{"compound": "GaAlAsP", "space_group": "R3m, No. 160", "system": "2 + 2 superlattice", "method": "DFT-PBE", "volume [Å³/atom]": 22}
{"compound": "PdAuSn₄Bi₄", "space_group": "C2, No. 5", "system": "1 + 1 superlattice", "method": "DFT-PBEsol", "volume [Å³/atom]": 26}
{"compound": "Ti2V2Si3Pd", "space_group": "Pmmm", "method": "PET-OMAD-S (machine-learned potential)", "remark": "doubtful: it relaxed to a cell whose proportions differ from the given one's by over 8%", "volume [Å³/atom]": 13}
{"compound": "GaPO₄ (gallium(III) phosphate)", "space_group": "I-4, No. 82", "measured": "GaPO4 (P3121): volume = 12.60 Å³/atom (173 K, diffraction)", "method": "DFT-PBEsol", "volume [Å³/atom]": 15}
{"compound": "FeCoPdPtB₄", "space_group": "Pm, No. 6", "system": "1 + 1 superlattice", "method": "SevenNet-0 (machine-learned potential)", "remark": "doubtful: it relaxed to a cell whose proportions differ from the given one's by over 8%", "volume [Å³/atom]": 10}
{"compound": "In₂Ga₂Sb₃P", "space_group": "P-42m, No. 111", "system": "2 + 2 superlattice", "method": "DFT (r2SCAN)", "volume [Å³/atom]": 30}
{"compound": "InGaPAs", "space_group": "P-4m2, No. 115", "system": "2 + 2 superlattice", "method": "PET-OMAD-S (machine-learned potential)", "volume [Å³/atom]": 24}
{"compound": "HgZnSSe", "space_group": "P3m1", "method": "PET-OMAD-S (machine-learned potential)", "volume [Å³/atom]": 24}
{"compound": "Ag2GaAlS4", "space_group": "I-4", "method": "DFT-PBEsol", "volume [Å³/atom]": 21}
{"compound": "ferroelectric lithium metaniobate", "space_group": "R3c, No. 161", "measured": "volume = 10.62 Å³/atom (293 K, diffraction)", "method": "PET-MAD-S 1.6 (machine-learned potential)", "volume [Å³/atom]": 11}
{"compound": "CuAu-ordered Ga2SbAs", "space_group": "P-4m2", "system": "1 + 1 superlattice", "method": "PBE+D4", "volume [Å³/atom]": 26}
{"compound": "Ag₄CoCuSn₂", "space_group": "Pm, No. 6", "system": "1 + 1 superlattice", "method": "PET-OMat-S (machine-learned potential)", "volume [Å³/atom]": 18}